{"formula": "Ir₃Ge", "sg": "#140", "xc": "SevenNet-0 (machine-learned potential)", "V/N [Å^3/atom]": 14.5}
{"formula": "In₅As₃S₂O", "sg": "#25", "xc": "r2SCAN+D4", "V/N [Å^3/atom]": 27.7}
{"formula": "aluminium phosphate", "sg": "#65", "xc": "OFR2", "V/N [Å^3/atom]": 8.1, "lab value": "AlPO4 (P3121): volume 12.86 Å³/atom (diffraction)"}
{"formula": "CaRu₂P₂", "sg": "#69", "xc": "LDA", "V/N [Å^3/atom]": 15.4}
{"formula": "ordered Sn₀.₂₅Ge₀.₃₇₅Si₀.₃₇₅", "sg": "#38", "xc": "SevenNet-0 (machine-learned potential)", "V/N [Å^3/atom]": 24.9}
{"formula": "NiMoO₃", "sg": "#148", "case": "biaxially strained by -1% in the (0001) plane", "xc": "PBEsol", "V/N [Å^3/atom]": 9.8}
{"formula": "BaAgGa3", "sg": "I4mm", "case": "+2.4% biaxial strain in the (001) plane", "xc": "r2SCAN+D3(BJ)", "V/N [Å^3/atom]": 23.1}
{"formula": "VMo2S4", "sg": "C2/m", "xc": "PBEsol", "remark": "not the ground state", "V/N [Å^3/atom]": 15.3, "lab value": "volume 16.03 Å³/atom (diffraction)"}
{"formula": "SnGeSi₄", "sg": "#119", "case": "biaxially strained by -0.75% in the (001) plane", "xc": "PBEsol", "V/N [Å^3/atom]": 22.3}
{"formula": "RbCO3", "sg": "R-3c", "case": "-3.6% biaxial strain in the (11-20) plane", "xc": "PET-OMat-S (machine-learned potential)", "V/N [Å^3/atom]": 20.5, "lab value": "unstrained RbCO3 (P21/c): volume 15.37 Å³/atom (diffraction)"}
{"formula": "LiZrPtGa", "sg": "F-43m", "case": "+4.5% biaxial strain in the (001) plane", "xc": "optB88-vdW", "V/N [Å^3/atom]": 16.5}
{"formula": "MgLaRu2Ge2", "sg": "P4mm", "xc": "rMS-RPBEl", "V/N [Å^3/atom]": 19.9}
{"formula": "MoSi2-type Au₂Al", "case": "biaxially strained by -0.5% in the (001) plane", "xc": "HSE06", "V/N [Å^3/atom]": 16.3}
{"formula": "Cr₂Ni₃AuPd₂", "sg": "#69", "xc": "r2SCAN", "V/N [Å^3/atom]": 13.4}
{"formula": "BaAu₂P₄", "sg": "#139", "xc": "r2SCAN+SOC", "V/N [Å^3/atom]": 21.6, "lab value": "BaAu2P4 (Fddd): volume 22.54 Å³/atom (293 K, diffraction)"}
{"formula": "herzenbergite (tin monosulfide)", "case": "biaxially strained by -1.5% in the (001) plane", "xc": "SCAN+rVV10", "V/N [Å^3/atom]": 24.6, "lab value": "unstrained SnS (Pnma): volume 24.54 Å³/atom (diffraction)"}
{"formula": "V₃Ni₂", "sg": "#139", "xc": "vdW-DF3-opt1", "V/N [Å^3/atom]": 11.8}
{"formula": "Cs₂BaCd₂Se₄", "sg": "#12", "case": "uniaxial strain ε = +3.6% along [100]", "xc": "PET-OMAD-S (machine-learned potential)", "V/N [Å^3/atom]": 35.0}
{"formula": "quicklime", "sg": "#216", "xc": "MACE-MPA-0+D3(BJ) (machine-learned potential)", "V/N [Å^3/atom]": 18.0, "lab value": "CaO (Fm-3m): volume 13.94 Å³/atom (298 K, diffraction)"}
{"formula": "Pd₅PtAg₂", "sg": "#10", "xc": "optB86b-vdW", "V/N [Å^3/atom]": 15.4}
{"formula": "Cu₂CdGeTe₄", "sg": "#121", "case": "pressure: 2 GPa", "xc": "vdW-DF3-opt2", "V/N [Å^3/atom]": 27.8}
{"formula": "Na₂ScCl₅", "sg": "#123", "xc": "PBEsol", "V/N [Å^3/atom]": 28.6}
{"formula": "SrPtBi2", "sg": "Cmmm", "xc": "PET-OMAD-S (machine-learned potential)", "V/N [Å^3/atom]": 29.4}
{"formula": "Ir₅Pt₃", "sg": "#123", "case": "pressure: 7.5 GPa", "xc": "LDA", "V/N [Å^3/atom]": 14.0}